Compound	Symmetry	Case	lab value	Method	Remark	Calculated VBM–CBM gap [eV]
ZrGaSi	#187	-	-	GGA-PBEsol	-	0.00
TlCu3S2	#12	-	-	r²SCAN	-	0.55
LaIrAs	#109	-	band gap = 0 eV (a metal, no gap)	HSE	-	0.00
In2Al2As3Sb	#160	+3% uniaxial deformation along [1-100], cell otherwise fixed	-	HISS	-	0.48
Ba2HfPtO6	#225	-	-	M05	-	4.82
In2GaAlP4	#25	-	Al0.25Ga0.25In0.5P (alloy, F-43m): band gap = 2.25 eV (disordered alloy, at direct-indirect crossover composition)	ωB97X	-	6.53
Mg3HgZn4Te8	#156	-	-	LDA+U	-	0.52
Ta3W2Mo	#123	-	-	PBEsol+DMFT	-	0.00
Y6WO12	#148	-	-	HISS	-	5.47
ZrRu2Ge	#225	-	-	HSE	-	0.66
rhombohedral double perovskite Ba2BiSbO6	-	under biaxial strain of +2% in the (0001) plane, other dimensions fixed	-	DD-RSH-CAM	-	3.56
Ge3As4	#176	-	-	rMGGAC	-	0.00
TiV2MoO6	#146	(11-20) biaxial strain, ε = -2.4%	-	HSE	doubtful	1.13
Rh2ZnB2	#139	-	-	r²SCAN	-	0.00
Ru	Cmcm	-	Ru (hexagonal, P63/mmc): band gap = 0 eV (a metal, no gap)	r2SCAN+SOC	-	0.00
Sr2CaSnTe3Se	#6	-	-	HSE	-	2.34
ScPdCuGe2	#119	under biaxial strain of -3.6% in the (001) plane, other dimensions fixed	-	r2SCAN+D3(BJ)-ATM	-	0.00
TiSnO4	#65	-	-	optB86b-vdW+U	-	2.03
Ga2TaNbO8	#65	-	-	HSE	-	3.30
TaNbCo4Al6	I4/mmm	-0.5% biaxial strain in the (100) plane	-	optB88-vdW	-	0.00
ZrTe	#129	(001) biaxial strain, ε = +2.4%	-	HISS	-	0.00
tetragonal Rh2CoSb	-	-	-	HISS	-	0.00
TaCu2Al	#99	-	-	HSE	-	0.00
ordered PbSe0.5Te0.5	#166	-	PbSe0.5Te0.5 (alloy, Fm-3m): band gap = 0.3 eV (300 K, optical gap)	HISS+SOC	-	0.19
Mg4Si3GeN8	P1	-	-	HSE	-	5.16
NaLaTe2	#160	-	-	MS2	-	1.61
NaFeO3	#148	-	-	HSE	-	2.73
NbCo	#123	-	-	HSE	-	0.00
Ru2Ni4AlGe5	#139	-	-	SOGGA	-	0.00
Zr2TiNb6	Fmmm	at 9 GPa	-	HSE	-	0.00
InPb	Fddd	-	InPb (phase not stated): band gap = 0 eV (a metal, no gap)	HISS	-	0.00
WMoSiGe3	#8	uniaxially strained by -1% along [100]	-	BEEF-vdW	-	0.00